Simulation summary

## orthorhombic In2RhLa(001) in Cmcm, d_slab = 4.0 Å
HSE06 hybrid DFT results
calculated band gap: 0.0 eV

## orthorhombic Rh2LaSi2 in Fmmm
MS-B86bl results
calculated band gap: 0.0 eV

## Ra2Mg2SbPH2 in Pm
HSE06 hybrid DFT results
calculated band gap: 2.2 eV

## monoclinic ZrSSe in P2/m, nanosheet, 4L
optB86b-vdW results
calculated band gap: 0.5 eV
measured: bulk ZrSSe (alloy, P-3m1): band gap = 1.32 eV (optical absorption)

## tetragonal Nb12Ti2Ta in I4/m
DFT (PBEsol) results
calculated band gap: 0.0 eV

## B3AlSb3As in Pmm2
optPBE-vdW results
calculated band gap: 0.0 eV

## WMo2AlN4 in P3m1
HSE06 hybrid DFT results
calculated band gap: 0.0 eV

## orthorhombic RuYSi(010) in Pnma, d_slab = 8.6 Å
r2SCAN+rVV10 results
calculated band gap: 0.0 eV

## tetragonal Zn2Hg2MgTe5(100) in I-4m2, d_slab = 8.9 Å
HSE06 hybrid DFT results
calculated band gap: 1.7 eV

## rhombohedral GeSbTe3 in R-3, nanosheet, 1 layer thick
HSE06+D3 results
calculated band gap: 1.2 eV

## CoCu3Al in I4mm, (110) surface, 5.6 Å film
r2SCAN meta-GGA results
calculated band gap: 0.0 eV

## tetragonal CrCuSrAs2(100) in I-4m2, d_slab = 4.0 Å
r2SCAN meta-GGA results
calculated band gap: 0.0 eV

## Pd4SrSi4, (100) thin film, thickness ≈ 8 Å, indices referred to the ordered cell, Cu substituted for the outermost Pd
HSE06 hybrid DFT results
calculated band gap: 0.0 eV

## monoclinic Y6BS5 in C2/m
r2SCAN meta-GGA results
calculated band gap: 0.0 eV

## EuVO4 in I41/a, (001) surface, 8.5 Å film
HSE06 hybrid DFT results
calculated band gap: 2.8 eV

## TaHfS2TeSe, nanosheet
r2SCAN+rVV10 results
calculated band gap: 0.0 eV